Calculated properties

Al3Ta5ZrC3 [Cm] was studied in DFT-r2SCAN, where its energy of formation equals -0.64 eV per atom.

Zr3Zn [P-6m2] was studied in DFT-r2SCAN, where its density equals 6.533 g/cm³, its mean distance to the nearest neighbour equals 3.031 Å, its lattice constant a equals 3.174 Å, its lattice constant c equals 9.881 Å and its mean distance from the Zn site to its 12 nearest neighbours equals 3.080 Å.

Within HSE12s, Ti2NiAg [P4/mmm] is found to have a density of states within about 0.2 eV of the Fermi level of 1.077 states/eV per atom and a mean Fermi velocity of 3.195 10⁵ m/s.

Within HSEsol, YBa2O3F [P4/nmm] is found to have a calculated smallest direct gap of 4.873 eV and a hole mass (harmonic mean over directions) of 1.110 m_e.

Ru5Ni [P-6m2] (at 5 GPa) was studied in r2SCAN-L, where its density of states within about 0.2 eV of the Fermi level equals 0.981 states/eV per atom.

AlInGa2Sb3As [Cm] was studied in DFT-PBEsol, where its energy of formation equals -0.14 eV per atom.

YSr3Si4 [Cm] was studied in DFT-r2SCAN, where its energy of formation equals -0.56 eV per atom.

Within rVV10, hexagonal HfB2 (+2% uniaxial strain along [1-100]) is found to have a volume of 10.2 Å³ per atom. As measured, unstrained HfB2 (P6/mmm) has a volume of 9.90 Å³/atom (diffraction).

Al2Ga2AsSb3 [P3m1] (+2% biaxial strain in the (11-20) plane, other dimensions held) was studied in PET-MAD-S 1.6 (machine-learned potential) (remark: without LO-TO splitting), where its top optical phonon equals 315 cm⁻¹.

Within AM05, β-MnNi (remark: without LO-TO splitting) is found to have a top optical phonon of 259 cm⁻¹.

CoSc2 [I4/mcm] was studied in DFT-r2SCAN, where its lowest optical phonon at the zone centre (negative if imaginary) equals 102.9 cm⁻¹.

Within DFT-PBEsol, FeSi-type RuSi [P213] (+1.5% uniaxial strain along [001]) is found to have a lowest optical phonon at the zone centre (negative if imaginary) of 162.5 cm⁻¹.